* TaRuCo$_2$ (P4/mmm): LAK volume per atom 13.2 Å3/atom
* wurtzite gallium phosphide (P6$_3$mc): PET-MAD-S 1.6 (machine-learned potential) volume per atom 20.2 Å3/atom; vs observed: GaP (F-43m): volume 20.24 Å³/atom (diffraction)
* Ti$_2$WPtSi$_4$ (Pm): PBE cell parameter a 4.847 Å, b-axis lattice constant 3.655 Å, cell length c 6.901 Å, density 8.082 g/cm^3, ⟨d$_{NN}$⟩ 2.485 Å, β (conventional cell) 99.39 degrees
* MnRh (Pm-3m), +2% biaxial strain in the (001) plane, other dimensions held: PBEsol DOS within ~0.2 eV of E$_F$ 0.831 states/eV per atom, spin polarization around the Fermi energy 79.13 %, maximum spin magnetic moment on a single atom 3.453 Bohr magnetons, strain-induced change in total energy 13.82 meV atom⁻¹, ⟨σ$_∥$⟩ (tension positive) 8.070 GPa; vs observed: unstrained MnRh (tetragonal CuAu (L1_0) type, P4/mmm): ordered moment 2.3 μB (for Mn, 77 K, neutron diffraction)